crystal  space group  method  atomic volume [Å³/atom]  measured
Ba2Pd4Sn3Ge  P-4m2  r²SCAN  23.8  -
Rb4PdP2S8  P-1  r2SCAN+rVV10  27.2  -
hexagonal Sr2PdAuAs2  P-6m2, #187  r²SCAN  24.3  -
Cs3AcPu2Se6  C2/m  r2SCAN+rVV10  35.2  -
tetragonal Y4SiSe3  I4/mmm, #139  r²SCAN  24.3  -
rhombohedral Rb3Sc3TiS8  R-3m, #166  r2SCAN+rVV10  24.6  -
tetragonal TaNb2V  P4/mmm, #123  r²SCAN  17.2  -
cubic Fr2EuAgBr6  Fm-3m, #225  r2SCAN+rVV10  35.6  -
cubic FrCaH3  Pm-3m, #221  r²SCAN  20.0  -
monoclinic CaLaAgTe3  P21/m, #11  r2SCAN+rVV10  31.1  -
orthorhombic SrCu7Zn5  Imm2, #44  r²SCAN  14.4  -
tetragonal ordered Hf0.75Zr0.25Ir3  P4/mmm, #123  r²SCAN  15.3  -
elpasolite Cs2LiGdBr6  -  r2SCAN+rVV10  33.3  -
monoclinic Rb2Li2HfS4  C2/m, #12  r²SCAN  22.6  -
hexagonal Nb2VCo3  P63/mmc, #194  r²SCAN  13.2  -
rhombohedral Rb2GeTe3O12  R-3m, #166  r²SCAN  13.9  -
orthorhombic Sc8Co2In  Imm2, #44  r²SCAN  20.9  -
ZrTaSb  I4/mmm  r²SCAN  21.1  -
ScTiCr4  I-4m2  r²SCAN  15.6  -
tetragonal YBiOSe2  P4/nmm, #129  r2SCAN+rVV10  23.3  -
cubic Fr3AlF6  Fm-3m, #225  r²SCAN  21.0  -
triclinic C5H6N2O2S  P-1, #2  r2SCAN+rVV10  9.6  volume = 10.35 Å³/atom (123 K, diffraction)
orthorhombic Cs2KNaS2  Ibam, #72  r2SCAN+rVV10  32.3  -
orthorhombic Tl2BiSbSe4  Imma, #74  r2SCAN+rVV10  28.6  -
monoclinic SrMgCu2H6  C2/c, #15  r²SCAN  10.7  -
triclinic C15H9Br2NO3  P-1, #2  r2SCAN+rVV10  11.5  -
tetragonal EuPb  P4/mmm, #123  r²SCAN  31.2  volume = 31.31 Å³/atom (diffraction)
trigonal Pm2TeS2  P-3m1, #164  r2SCAN+rVV10  28.2  -
hexagonal NdCuSi  P63/mmc, #194  r²SCAN  20.3  volume = 20.01 Å³/atom (diffraction)
orthorhombic RbBeVO4  Pna21, #33  r²SCAN  14.8  -
triclinic ZnNbF6  P-1, #2  r²SCAN  13.7  -
Ba3In8Ge3  Immm  r²SCAN  28.5  -